DFT results

trigonal S3 Se1 W2 (space group P3m1, No. 156) (under biaxial strain of -0.5% in the (0001) plane) was studied in PBE+D3(BJ), where its lattice constant a equals 3.168 Å, its lattice constant c equals 12.32 Å, its density equals 8.418 g/cm³, its mean distance to the nearest neighbour equals 2.426 Å, its shortest distance from S to its first shell of neighbours equals 2.403 Å and its longest distance from S to its first shell of neighbours equals 2.411 Å.
Co2Ni2SiGe (space group P3m1) was studied in DFT (PBE), where its lattice constant a equals 3.952 Å, its lattice constant c equals 5.003 Å, its density equals 8.242 g/cm³ and its mean distance to the nearest neighbour equals 2.346 Å.
cubic Ag1 Cu1 Ni1 Sn1 (space group F-43m, No. 216) was studied in DFT (PBE), where its lattice constant a equals 6.297 Å, its density equals 9.281 g/cm³ and its mean distance to the nearest neighbour equals 2.727 Å.
Within rev-vdW-DF2, trigonal S3 Se3 Sn2 Ti1 (space group P3m1, No. 156) is found to have a lattice constant a of 3.681 Å, a lattice constant c of 17.87 Å, a density of 4.897 g/cm³ and a mean distance to the nearest neighbour of 2.591 Å.
AlB2As3 (space group P-6m2) (at 0.5 GPa) was studied in PBE+D3(BJ), where its lattice constant a equals 3.381 Å, its lattice constant c equals 21.00 Å, its density equals 4.365 g/cm³, its mean distance to the nearest neighbour equals 2.092 Å, its shortest distance from As to its first shell of neighbours equals 1.952 Å and its longest distance from As to its first shell of neighbours equals 2.495 Å.
Within rVV10, hexagonal Mo1 S2 Te2 W1 (space group P-6m2, No. 187) (-1.5% uniaxial deformation along [1-100]) is found to have a lattice constant a of 3.356 Å, a lattice constant c of 13.47 Å, a density of 7.500 g/cm³, a mean distance to the nearest neighbour of 2.599 Å, a shortest distance from Te to its first shell of neighbours of 2.728 Å and a longest distance from Te to its first shell of neighbours of 2.737 Å.
Within DFT (PBEsol), tetragonal In1 Li1 O1 (space group P4/mmm, No. 123) (under 2.5 GPa pressure) is found to have a lattice constant a of 2.944 Å, a lattice constant c of 4.436 Å, a density of 5.950 g/cm³, a mean distance to the nearest neighbour of 2.127 Å, a shortest distance from In to its first shell of neighbours of 2.218 Å and a longest distance from In to its first shell of neighbours of 2.218 Å.
ZrNbNi2 (space group Pm) (-2.4% uniaxial strain along [010]) was studied in r2SCAN meta-GGA, where its lattice constant a equals 3.236 Å, its lattice constant b equals 3.877 Å, its lattice constant c equals 5.174 Å, its density equals 8.121 g/cm³, its mean distance to the nearest neighbour equals 2.544 Å and its shortest distance from Nb to its first shell of neighbours equals 2.584 Å.
Within PBE+D3(BJ), monoclinic Pt1 S4 Zr1 (space group P2/m, No. 10) (under biaxial strain of -4.5% in the (100) plane) is found to have a lattice constant a of 5.830 Å, a lattice constant b of 3.449 Å, a lattice constant c of 5.569 Å, a density of 6.159 g/cm³, a mean distance to the nearest neighbour of 2.436 Å and a shortest distance from Pt to its first shell of neighbours of 2.405 Å.
tetragonal Fe2 Hf1 O6 Sr1 (space group P4/mmm, No. 123) was studied in DFT (PBE), where its lattice constant a equals 3.743 Å, its lattice constant c equals 7.571 Å, its density equals 7.419 g/cm³ and its mean distance to the nearest neighbour equals 2.023 Å.
CoNi2TeO6 (space group R3) (-1.5% biaxial strain in the (0001) plane) was studied in DFT (PBE), where its lattice constant a equals 5.087 Å, its lattice constant c equals 14.19 Å, its density equals 6.265 g/cm³, its mean distance to the nearest neighbour equals 2.001 Å, its shortest distance from Te to its first shell of neighbours equals 2.000 Å and its longest distance from Te to its first shell of neighbours equals 2.024 Å.
Measurements on unstrained SnO2 (cassiterite, P42/mnm) find a = 4.754 Å and a density of 6.95 g/cm³ (single crystal). tetragonal rutile tin(IV) oxide (-1% uniaxial deformation along [001]) was studied in DFT (PBEsol), where its lattice constant a equals 4.791 Å, its lattice constant c equals 3.184 Å, its density equals 6.848 g/cm³, its mean distance to the nearest neighbour equals 2.065 Å, its shortest distance from O to its first shell of neighbours equals 2.065 Å and its longest distance from O to its first shell of neighbours equals 2.072 Å.
Within DFT (PBEsol), rhombohedral Al2 As1 P1 (space group R3m, No. 160) (under biaxial strain of -0.5% in the (0001) plane) is found to have a lattice constant a of 3.923 Å, a lattice constant c of 19.36 Å, a density of 3.085 g/cm³, a mean distance to the nearest neighbour of 2.389 Å, a shortest distance from Al to its first shell of neighbours of 2.370 Å and a longest distance from Al to its first shell of neighbours of 2.455 Å.
Within DFT (PBEsol), Hg3S2Se (space group P3m1) (at 3 GPa) is found to have a lattice constant a of 4.152 Å, a lattice constant c of 10.20 Å, a density of 8.121 g/cm³, a mean distance to the nearest neighbour of 2.525 Å and a mean distance from the Hg site to its 4 nearest neighbours of 2.546 Å.
Within DFT (PBE), Zr9V4Rh (space group P63/mmc) is found to have a lattice constant a of 8.899 Å and a lattice constant c of 8.138 Å.
Within DFT (PBE), hexagonal N2 S2 Si1 V2 (space group P-6m2, No. 187) (under biaxial strain of -1.6% in the (0001) plane) is found to have a lattice constant a of 2.972 Å, a lattice constant c of 10.43 Å, a density of 4.625 g/cm³, a mean distance to the nearest neighbour of 2.062 Å, a shortest distance from N to its first shell of neighbours of 1.716 Å and a longest distance from N to its first shell of neighbours of 2.148 Å.
Within rVV10, SnCuO2 (space group P4mm) is found to have a lattice constant a of 3.866 Å, a lattice constant c of 4.321 Å, a density of 5.510 g/cm³ and a mean distance to the nearest neighbour of 2.046 Å.
trigonal C2 Si1 Sn1 (space group P3m1, No. 156) (under biaxial strain of -1.2% in the (0001) plane) was studied in DFT (PBE), where its lattice constant a equals 3.309 Å, its lattice constant c equals 16.59 Å, its density equals 5.412 g/cm³, its mean distance to the nearest neighbour equals 1.985 Å, its shortest distance from Si to its first shell of neighbours equals 1.861 Å and its longest distance from Si to its first shell of neighbours equals 2.003 Å.
Within r2SCAN meta-GGA, trigonal Cd1 S1 Se1 Zn1 (space group P3m1, No. 156) (under biaxial strain of -1.5% in the (11-20) plane) is found to have a lattice constant a of 4.031 Å, a lattice constant c of 13.28 Å, a density of 5.057 g/cm³, a mean distance to the nearest neighbour of 2.427 Å, a shortest distance from Cd to its first shell of neighbours of 2.510 Å and a longest distance from Cd to its first shell of neighbours of 2.618 Å.
trigonal Al2 Ga1 In1 N4 (space group P3m1, No. 156) was studied in DFT (PBEsol), where its lattice constant a equals 3.227 Å, its lattice constant c equals 10.56 Å, its density equals 5.138 g/cm³ and its mean distance to the nearest neighbour equals 1.930 Å.
rhombohedral C5 Si4 Sn1 (space group R3m, No. 160) was studied in DFT (PBEsol), where its lattice constant a equals 3.173 Å, its lattice constant c equals 39.21 Å, its density equals 4.241 g/cm³, its mean distance to the nearest neighbour equals 1.902 Å, its shortest distance from Si to its first shell of neighbours equals 1.850 Å and its longest distance from Si to its first shell of neighbours equals 1.934 Å.
SrCaO2 (space group P-6m2) was studied in DFT (PBEsol), where its lattice constant a equals 3.405 Å, its lattice constant c equals 5.974 Å, its density equals 4.421 g/cm³, its mean distance to the nearest neighbour equals 2.450 Å and its shortest distance from Ca to another atom equals 2.430 Å.
HfNb2VC4 (space group R3m) was studied in r2SCAN meta-GGA, where its lattice constant a equals 3.147 Å, its lattice constant c equals 30.65 Å, its density equals 8.780 g/cm³ and its mean distance to the nearest neighbour equals 2.203 Å.
In the lab, unstrained La (α hcp, P63/mmc) shows a density of 6.174 g/cm³ (293 K, X-ray). hexagonal close-packed lanthanum metal (under biaxial strain of -0.8% in the (0001) plane) was studied in DFT (PBEsol), where its lattice constant a equals 3.637 Å, its lattice constant c equals 5.964 Å, its density equals 6.752 g/cm³, its mean distance to the nearest neighbour equals 3.637 Å, its shortest distance from La to its first shell of neighbours equals 3.637 Å and its longest distance from La to its first shell of neighbours equals 3.647 Å.
Measurements on unstrained RuAl (Pm-3m) find a = 2.992 Å (quoted from Fleischer et al.). Measurements on unstrained RuAl (B2, Pm-3m) find a density of 7.95 g/cm³. B2 ruthenium monoaluminide (-1% uniaxial deformation along [111]) was studied in DFT (PBE), where its lattice constant a equals 2.998 Å, its density equals 7.893 g/cm³, its mean distance to the nearest neighbour equals 2.575 Å, its shortest distance from Ru to its first shell of neighbours equals 2.575 Å, its longest distance from Ru to its first shell of neighbours equals 2.603 Å and its mean transverse strain equals 0.245 %.
tetragonal I6 Na1 Pb2 Tl1 (space group P4/mmm, No. 123) was studied in DFT (PBEsol), where its lattice constant a equals 6.194 Å, its lattice constant c equals 12.46 Å, its density equals 4.875 g/cm³ and its mean distance to the nearest neighbour equals 3.340 Å.
LaYAl2O6 (space group R32) (+0.8% biaxial strain in the (0001) plane) was studied in DFT (PBEsol), where its lattice constant a equals 5.357 Å, its lattice constant c equals 12.81 Å, its density equals 5.909 g/cm³, its mean distance to the nearest neighbour equals 1.994 Å, its shortest distance from Y to its first shell of neighbours equals 2.284 Å and its longest distance from Y to its first shell of neighbours equals 2.284 Å.
orthorhombic As1 Ga1 In3 Sb3 (space group Pmm2, No. 25) (+0.8% uniaxial deformation along [010]) was studied in DFT (PBEsol), where its lattice constant a equals 4.454 Å, its lattice constant b equals 4.503 Å, its lattice constant c equals 12.59 Å, its density equals 5.620 g/cm³, its mean distance to the nearest neighbour equals 2.709 Å and its shortest distance from Sb to its first shell of neighbours equals 2.677 Å.
Within r2SCAN meta-GGA, CsSnIBr<sub>2</sub> perovskite (space group P4/mmm, No. 123) (+1% uniaxial deformation along [110]) is found to have a lattice constant a of 5.859 Å, a lattice constant c of 6.255 Å, a density of 4.164 g/cm³, a mean distance to the nearest neighbour of 3.205 Å, a shortest distance from Sn to its first shell of neighbours of 2.929 Å and a longest distance from Sn to its first shell of neighbours of 3.128 Å.
Measurements on Sn (I41/amd) find a = 5.832, c = 3.182 Å (tetragonal, powder, 298 K, X-ray diffraction) and a density of 7.29 g/cm³ (β (white, body-centred tetragonal)). β-Sn (space group I41/amd) was studied in DFT (PBE), where its lattice constant a equals 5.931 Å, its lattice constant c equals 3.227 Å, its density equals 6.944 g/cm³, its mean distance to the nearest neighbour equals 3.074 Å and its shortest distance from Sn to another atom equals 3.074 Å.
Within DFT (PBE), La3Co2Ni11Si2 (space group Cmmm) is found to have a lattice constant a of 5.145 Å, a lattice constant b of 8.862 Å and a lattice constant c of 11.40 Å.
Within DFT (PBEsol), monoclinic Ge1 Si1 W1 (space group Cm, No. 8) (-1.6% uniaxial deformation along [001]) is found to have a lattice constant a of 8.642 Å, a lattice constant b of 3.270 Å, a lattice constant c of 12.43 Å, a density of 11.24 g/cm³, a mean distance to the nearest neighbour of 2.610 Å and a shortest distance from W to its first shell of neighbours of 2.571 Å.